{"compound": "Pb2SnMg3As3Sb3", "space_group": "Cm", "system": "at the lattice parameters of Cd3SnPb2As3Sb3", "method": "PBEsol", "shear modulus (Hill average) [GPa]": 12.57, "Young's modulus (Hill average) [GPa]": 33.66, "Poisson's ratio (Hill average)": 0.339, "longitudinal speed of sound in a polycrystal [km/s]": 3.144, "transverse speed of sound in a polycrystal [km/s]": 1.553, "elastic Debye temperature [K]": 163.9}
{"compound": "vanadium indium nitride (V7InN2)", "space_group": "P4/mmm", "method": "MACE-MPA-0 (machine-learned potential)", "shear modulus (Hill average) [GPa]": 51.56, "Young's modulus (Hill average) [GPa]": 142.4, "elastic constant C11 [GPa]": 267.8, "elastic constant C12 [GPa]": 165.2, "elastic constant C13 [GPa]": 164.2, "elastic constant C33 [GPa]": 270.4}
{"compound": "InSH", "space_group": "P-6m2", "system": "at the lattice parameters of ScSH", "method": "PET-OMAD-S (machine-learned potential)", "shear modulus (Hill average) [GPa]": 28.76, "Young's modulus (Hill average) [GPa]": 82.14, "elastic constant C11 [GPa]": 225.0, "elastic constant C12 [GPa]": 192.1, "elastic constant C13 [GPa]": 143.4, "elastic constant C33 [GPa]": 303.1}
{"compound": "Hf3Co4Al intermetallic", "space_group": "R-3m", "system": "at the lattice parameters of Hf3Ru4Al", "method": "PET-OMat-S (machine-learned potential)", "shear modulus (Hill average) [GPa]": 67.04, "Young's modulus (Hill average) [GPa]": 168.4, "elastic constant C11 [GPa]": 202.3, "elastic constant C12 [GPa]": 65.29, "elastic constant C13 [GPa]": 75.75, "elastic constant C33 [GPa]": 196.7}
{"compound": "LaNiBi intermetallic", "space_group": "P63/mmc", "method": "PET-OMat-S (machine-learned potential)", "shear modulus (Hill average) [GPa]": 24.23, "Young's modulus (Hill average) [GPa]": 65.24, "elastic constant C11 [GPa]": 113.6, "elastic constant C12 [GPa]": 85.12, "elastic constant C13 [GPa]": 43.95, "elastic constant C33 [GPa]": 86.65}
{"compound": "CO2", "space_group": "P42/mnm", "system": "starting from the P42/mnm structure", "observed": "CO2 (Pa-3): Poisson's ratio = 0.26 (80 K); CO2 (solid, Pa-3): Young's modulus = 13.12 GPa (80 K)", "method": "rVV10", "shear modulus (Hill average) [GPa]": 4.56, "Young's modulus (Hill average) [GPa]": 11.85, "energy relative to the Pbcn structure [meV/atom]": -5.57, "Poisson's ratio (Hill average)": 0.301}
{"compound": "yttrium boride (YB2)", "space_group": "P6/mmm", "system": "at the lattice parameters of NpB2", "method": "PET-OMat-S (machine-learned potential)", "shear modulus (Hill average) [GPa]": 156.5, "Young's modulus (Hill average) [GPa]": 371.8, "elastic constant C11 [GPa]": 420.0, "elastic constant C12 [GPa]": 118.6, "elastic constant C13 [GPa]": 92.53, "elastic constant C33 [GPa]": 351.1}
{"compound": "Mn2FeCoN4", "space_group": "I-4", "method": "SevenNet-0 (machine-learned potential)", "shear modulus (Hill average) [GPa]": 24.07, "Young's modulus (Hill average) [GPa]": 69.90, "elastic constant C11 [GPa]": 277.4, "elastic constant C12 [GPa]": 228.0, "elastic constant C13 [GPa]": 226.3, "elastic constant C33 [GPa]": 275.0}
{"compound": "copper vanadium aluminum telluride (CuV4AlTe8)", "space_group": "P-42m", "method": "PET-OMat-S (machine-learned potential)", "shear modulus (Hill average) [GPa]": 6.27, "Young's modulus (Hill average) [GPa]": 17.22, "elastic constant C11 [GPa]": 27.04, "elastic constant C12 [GPa]": 18.57, "elastic constant C13 [GPa]": 19.81, "elastic constant C33 [GPa]": 33.26}
{"compound": "strontium zinc bismuth hydride (SrZnBiH)", "space_group": "P3m1", "method": "r2SCAN", "shear modulus (Hill average) [GPa]": 29.81, "Young's modulus (Hill average) [GPa]": 72.79, "elastic constant C11 [GPa]": 101.6, "elastic constant C12 [GPa]": 30.43, "elastic constant C13 [GPa]": 20.37}
{"compound": "ordered PdS0.5Se0.5", "space_group": "P-4m2", "method": "SevenNet-0 (machine-learned potential)", "shear modulus (Hill average) [GPa]": 11.67, "Young's modulus (Hill average) [GPa]": 33.47, "elastic constant C11 [GPa]": 99.22, "elastic constant C12 [GPa]": 58.24, "elastic constant C13 [GPa]": 94.38, "elastic constant C33 [GPa]": 170.5}
{"compound": "Pt3Pd7 intermetallic", "space_group": "Amm2", "method": "EAM (force field)", "shear modulus (Hill average) [GPa]": 60.17, "Young's modulus (Hill average) [GPa]": 165.6, "Poisson's ratio (Hill average)": 0.376, "longitudinal speed of sound in a polycrystal [km/s]": 4.487, "transverse speed of sound in a polycrystal [km/s]": 2.000, "elastic Debye temperature [K]": 274.4}
{"compound": "TiZnAl intermetallic", "space_group": "P63/mmc", "method": "PBEsol", "shear modulus (Hill average) [GPa]": 88.03, "Young's modulus (Hill average) [GPa]": 211.8, "elastic constant C11 [GPa]": 238.6, "elastic constant C12 [GPa]": 71.92, "elastic constant C13 [GPa]": 61.86, "elastic constant C33 [GPa]": 205.5}
{"compound": "BCl3", "space_group": "P63/m", "system": "at 8 GPa", "method": "PBEsol+D3", "shear modulus (Hill average) [GPa]": 25.01, "Young's modulus (Hill average) [GPa]": 64.72, "elastic constant C11 [GPa]": 105.5, "elastic constant C12 [GPa]": 31.65, "elastic constant C13 [GPa]": 29.42}
{"compound": "calcium nickel selenide (Ca4NiSe6)", "space_group": "R-3c", "method": "PBEsol", "shear modulus (Hill average) [GPa]": 13.18, "Young's modulus (Hill average) [GPa]": 35.70, "elastic constant C11 [GPa]": 61.92, "elastic constant C12 [GPa]": 38.02, "elastic constant C13 [GPa]": 23.10, "elastic constant C33 [GPa]": 76.08}
{"compound": "LaCuCoP2", "space_group": "I-4m2", "method": "PET-OMat-S (machine-learned potential)", "shear modulus (Hill average) [GPa]": 45.15, "Young's modulus (Hill average) [GPa]": 115.6, "elastic constant C11 [GPa]": 217.3, "elastic constant C12 [GPa]": 57.34, "elastic constant C13 [GPa]": 76.97, "elastic constant C33 [GPa]": 72.60}